First-principles data

Within DFT-r2SCAN, Cs2Au5In8 in R-3m, no. 166 is found to have a volume of 29.8 Å³/atom.

AgRhS2 in R3m, no. 160 was studied in r²SCAN+rVV10, where its volume equals 17.9 Å³/atom.

Within DFT-r2SCAN, RhSbSe in Pmn21, no. 31 is found to have a volume of 20.8 Å³/atom.

Within DFT-r2SCAN, NbV2Si in Ama2, no. 40 is found to have a volume of 14.1 Å³/atom.

InGaAsTe in R3m, no. 160 was studied in DFT-r2SCAN, where its volume equals 24.0 Å³/atom.

Within r²SCAN+U, La2NiTiO6 in P-1, no. 2 is found to have a volume of 12.2 Å³/atom.

willemite-II Si3N4 was studied in DFT-r2SCAN, where its volume equals 9.6 Å³/atom. Experimentally, Si3N4 (P63/m) has a volume of 10.40 Å³/atom (295 K, diffraction).

Within DFT-r2SCAN, NaSbSe2 in R-3m, no. 166 is found to have a volume of 25.9 Å³/atom.

Within r²SCAN+rVV10, SbS2 in C2/m, no. 12 is found to have a volume of 23.9 Å³/atom.

Ra7Th(BO3)6 in R-3, no. 148 was studied in DFT-r2SCAN, where its volume equals 16.8 Å³/atom.

Within r²SCAN+rVV10, CsCuO2F4 in C2/m, no. 12 is found to have a volume of 17.5 Å³/atom.

Ta3Ge in Pnma, no. 62 was studied in DFT-r2SCAN, where its volume equals 17.3 Å³/atom.

Within DFT-r2SCAN, ErPd5As in P4/mmm, no. 123 is found to have a volume of 16.6 Å³/atom.

Within r²SCAN+U, Ti3O5 in Cmc21, no. 36 is found to have a volume of 11.8 Å³/atom. Measurements on Ti3O5 (Cmcm) find a volume of 10.77 Å³/atom (diffraction).

Within r²SCAN+rVV10, PdTe3 in Im-3m, no. 229 is found to have a volume of 25.9 Å³/atom.

Within r²SCAN+rVV10, Y3Au3Sb4 in I-43d, no. 220 is found to have a volume of 24.0 Å³/atom. Experimentally, it has a volume of 23.66 Å³/atom (diffraction).

Cu2MgTiO4 in P2/m was studied in r²SCAN+U, where its volume equals 11.3 Å³/atom.

RbYHf2O6 in P2/m, no. 10 was studied in r²SCAN0, where its volume equals 18.1 Å³/atom.

NaCd9In4 in I4/mcm, no. 140 was studied in DFT-r2SCAN, where its volume equals 25.3 Å³/atom.

Within DFT-r2SCAN, RbSn2P2 in R-3m, no. 166 is found to have a volume of 27.5 Å³/atom.

Within DFT-r2SCAN, Ti2AsS in P-6m2 is found to have a volume of 16.1 Å³/atom.

ordered Mg0.5Zn0.5O in I41/amd, no. 141 was studied in DFT-r2SCAN, where its volume equals 9.5 Å³/atom.

Within r²SCAN+rVV10, Cs2GeI2Cl2 in Cmcm is found to have a volume of 39.4 Å³/atom.

AgScSe2 in Fd-3m was studied in DFT-r2SCAN, where its volume equals 22.0 Å³/atom.